Simulation summary

Al2Ti (Cmcm) | PBE | electronic density of states near the Fermi level (within about 0.2 eV) 0.743 states/eV per atom
Nb2TaN3 (P-62m), on the lattice of TaW2N3 | AM05 | electronic density of states near the Fermi level (within about 0.2 eV) 0.082 states/eV per atom
fcc Ca (Fm-3m) | r2SCAN+D3(BJ) (remark: doubtful: the average over energy may be far from the value at the Fermi level itself, and can even change the other way) | electronic density of states near the Fermi level (within about 0.2 eV) 1.188 states/eV per atom
Be (P63/mmc), +2.4% uniaxial strain along [0001], other dimensions held | optB88-vdW | electronic density of states near the Fermi level (within about 0.2 eV) 0.056 states/eV per atom | intraband plasma frequency ωp (isotropic average) 5.246 eV | intraband plasma frequency ωp (E ∥ ab) 5.593 eV | Drude plasma energy ħω_p along the c axis 4.471 eV | (ρλ)_avg over directions 22.25 10⁻¹⁶ Ω m² | basal-plane ρλ 20.14 10⁻¹⁶ Ω m²
Ir2Y (Fd-3m), on the lattice of YAl2 | PBEsol | electronic density of states near the Fermi level (within about 0.2 eV) 0.711 states/eV per atom | intraband plasma frequency ωp (isotropic average) 2.405 eV | (ρλ)_avg over directions 25.56 10⁻¹⁶ Ω m²
A15 IrNb3 | r²SCAN | electronic density of states near the Fermi level (within about 0.2 eV) 0.557 states/eV per atom
Au (Fm-3m) | RPBE | electronic density of states near the Fermi level (within about 0.2 eV) 0.280 states/eV per atom | average electron speed at the Fermi level 13.54 10⁵ m/s
CuAuInSb (P3m1) | LDA | electronic density of states near the Fermi level (within about 0.2 eV) 0.313 states/eV per atom | average electron speed at the Fermi level 9.963 10⁵ m/s
B2 TiRu (Pm-3m), at 6 GPa | LDA (VWN) | electronic density of states near the Fermi level (within about 0.2 eV) 0.274 states/eV per atom | average electron speed at the Fermi level 6.885 10⁵ m/s
ordered Hf0.5Zr0.5N (P-6m2) | LDA | electronic density of states near the Fermi level (within about 0.2 eV) 0.256 states/eV per atom
TiTaW2 (Cmm2) | PBEsol+SOC | electronic density of states near the Fermi level (within about 0.2 eV) 1.099 states/eV per atom | average electron speed at the Fermi level 3.571 10⁵ m/s
CdTi3C (Pm-3m), on the lattice of Ti3AlC | PBEsol | electronic density of states near the Fermi level (within about 0.2 eV) 0.688 states/eV per atom
BiCs (P4/mmm) | LDA | electronic density of states near the Fermi level (within about 0.2 eV) 0.438 states/eV per atom | average electron speed at the Fermi level 8.689 10⁵ m/s
WTa2N3 (P-6) | rVV10 | electronic density of states near the Fermi level (within about 0.2 eV) 0.406 states/eV per atom
W2CSi (P-6m2) | PBEsol | electronic density of states near the Fermi level (within about 0.2 eV) 0.324 states/eV per atom | average electron speed at the Fermi level 4.887 10⁵ m/s | Hill-averaged shear modulus GH 177.2 GPa | Hill Young's modulus EH 444.4 GPa | elastic stiffness c11 461.6 GPa | elastic stiffness c12 191.6 GPa
WRuRhAl (P4mm) | r²SCAN | electronic density of states near the Fermi level (within about 0.2 eV) 0.577 states/eV per atom | average electron speed at the Fermi level 5.357 10⁵ m/s | intraband plasma frequency ωp (isotropic average) 6.023 eV | intraband plasma frequency ωp (E ∥ ab) 6.219 eV | Drude plasma energy ħω_p along the c axis 5.612 eV | (ρλ)_avg over directions 8.132 10⁻¹⁶ Ω m²
InB3P4 (P-4m2) | PBEsol | electronic density of states near the Fermi level (within about 0.2 eV) 0.101 states/eV per atom | Hill-averaged shear modulus GH 82.23 GPa | Hill Young's modulus EH 203.7 GPa | elastic stiffness c11 233.9 GPa | elastic stiffness c12 66.93 GPa | elastic stiffness c13 78.40 GPa
kotulskite (PdTe), at 1 GPa | PBE | electronic density of states near the Fermi level (within about 0.2 eV) 0.491 states/eV per atom | average electron speed at the Fermi level 5.845 10⁵ m/s
δ-TiH2, -1% biaxial strain in the (001) plane | AM05 | electronic density of states near the Fermi level (within about 0.2 eV) 0.523 states/eV per atom | average electron speed at the Fermi level 1.910 10⁵ m/s | intraband plasma frequency ωp (isotropic average) 2.882 eV | intraband plasma frequency ωp (E ∥ ab) 2.906 eV | Drude plasma energy ħω_p along the c axis 2.833 eV | (ρλ)_avg over directions 12.81 10⁻¹⁶ Ω m²
Ru2RhTa (P4/mmm) | r²SCAN | electronic density of states near the Fermi level (within about 0.2 eV) 0.919 states/eV per atom | average electron speed at the Fermi level 4.853 10⁵ m/s | Hill-averaged shear modulus GH 146.6 GPa | Hill Young's modulus EH 377.3 GPa | elastic stiffness c11 418.7 GPa | elastic stiffness c12 235.1 GPa
SrSi2 (P-3m1) | r²SCAN | electronic density of states near the Fermi level (within about 0.2 eV) 0.173 states/eV per atom | average electron speed at the Fermi level 6.442 10⁵ m/s | Hill-averaged shear modulus GH 38.80 GPa | Hill Young's modulus EH 95.75 GPa | elastic stiffness c11 136.0 GPa | elastic stiffness c12 46.33 GPa
Heusler HfPd2Al (Fm-3m), at 16 GPa | r²SCAN | electronic density of states near the Fermi level (within about 0.2 eV) 0.531 states/eV per atom | average electron speed at the Fermi level 4.882 10⁵ m/s
fluorite-type In2Au, at 3 GPa | LAK | electronic density of states near the Fermi level (within about 0.2 eV) 0.274 states/eV per atom | average electron speed at the Fermi level 13.38 10⁵ m/s
LaCu2 (P6/mmm), +1.6% uniaxial strain along [0001] | LDA | electronic density of states near the Fermi level (within about 0.2 eV) 0.584 states/eV per atom | average electron speed at the Fermi level 5.604 10⁵ m/s | energy relative to the unstrained structure 0.940 meV per atom | uniaxial normal stress (compression negative) 0.873 GPa
WTaC2 (P-6m2) | r²SCAN | electronic density of states near the Fermi level (within about 0.2 eV) 0.406 states/eV per atom
gamma-MoC (P-6m2) | r²SCAN | electronic density of states near the Fermi level (within about 0.2 eV) 0.195 states/eV per atom | average electron speed at the Fermi level 5.830 10⁵ m/s | intraband plasma frequency ωp (isotropic average) 4.160 eV | intraband plasma frequency ωp (E ∥ ab) 4.335 eV | Drude plasma energy ħω_p along the c axis 3.785 eV | (ρλ)_avg over directions 17.32 10⁻¹⁶ Ω m²
YCd (Pm-3m) | LDA | electronic density of states near the Fermi level (within about 0.2 eV) 1.213 states/eV per atom | average electron speed at the Fermi level 2.807 10⁵ m/s
TiTaSi2 (R-3m) | r²SCAN | electronic density of states near the Fermi level (within about 0.2 eV) 0.559 states/eV per atom | average electron speed at the Fermi level 4.391 10⁵ m/s | Hill-averaged shear modulus GH 53.41 GPa | Hill Young's modulus EH 142.1 GPa | elastic stiffness c11 210.5 GPa | elastic stiffness c12 85.95 GPa
LaPd2Ge2 (I4/mmm) | r²SCAN | electronic density of states near the Fermi level (within about 0.2 eV) 0.507 states/eV per atom
Ni3InN (Pm-3m) | PBEsol | electronic density of states near the Fermi level (within about 0.2 eV) 0.396 states/eV per atom | Hill-averaged shear modulus GH 73.69 GPa | Hill Young's modulus EH 198.0 GPa | elastic stiffness c11 332.3 GPa | elastic stiffness c12 149.4 GPa | elastic stiffness c44 63.76 GPa
Li (Im-3m), +1.6% biaxial strain in the (001) plane | PBEsol | electronic density of states near the Fermi level (within about 0.2 eV) 0.480 states/eV per atom | average electron speed at the Fermi level 8.321 10⁵ m/s | intraband plasma frequency ωp (isotropic average) 6.733 eV | intraband plasma frequency ωp (E ∥ ab) 6.700 eV | Drude plasma energy ħω_p along the c axis 6.798 eV | (ρλ)_avg over directions 9.345 10⁻¹⁶ Ω m²; vs lab value: unstrained Li (Im-3m): plasma energy = 6.4 eV (by fitting optical data), plasma energy = 6.4 eV (Drude fit to optical data)
TiHfC2 (I41/amd), on the lattice of TiTaC2 | PBE | electronic density of states near the Fermi level (within about 0.2 eV) 0.137 states/eV per atom